* BaSr₂MgTe₄ (space group P2/m): r²SCAN average volume per atom 36.7 Å³ per atom
* Ti₃Ru (space group P4/mmm): MACE-MPA-0 (machine-learned potential) average volume per atom 15.8 Å³ per atom
* ScSb₃Se₆ (space group R3m): DFT-LDA average electron effective mass 0.21 m_e
* HfRuNiAl (space group F-43m): GGA-PBEsol (remark: without LO-TO splitting) highest Γ-point phonon frequency 285 cm⁻¹
* CaRhSn (space group P4/nmm): r2SCAN+D3(BJ)-ATM density of states within about 0.4 eV of the Fermi energy 0.607 states/eV per atom
* Y2Ni6B (space group Fm-3m): SevenNet-l3i5 (machine-learned potential) formation energy -0.42 eV atom⁻¹
* Sn₂Pb₂SSe₃ (space group R3m): AM05 (remark: doubtful: it includes the strain energy of another functional's geometry) formation energy -0.52 eV atom⁻¹
* NaScAg2Cl6 (space group R3): DFT-LDA formation energy -1.57 eV atom⁻¹
* Ba₂Au (space group R3̄m), at the lattice parameters of Ba₂Pt: LAK density of states within about 0.2 eV of the Fermi energy 1.009 states/eV per atom, mean Fermi speed 3.463 10⁵ m/s
* 1T-NbTe₂ (space group P3̄m1), under 1 GPa: HSE06+D3(BJ) average volume per atom 23.5 Å³ per atom [experiment: NbTe2 (C2/m) at ambient pressure: volume = 26.20 Å³/atom (diffraction)]
* La₂CoSi (space group R3m): PET-OMat-S (machine-learned potential) average volume per atom 28.3 Å³ per atom
* Cs₂Cd₂SSe₂ (space group C2/m), -2% biaxial strain parallel to (100): GGA-PBEsol calculated smallest valence-to-conduction band gap at the same k-point 1.373 eV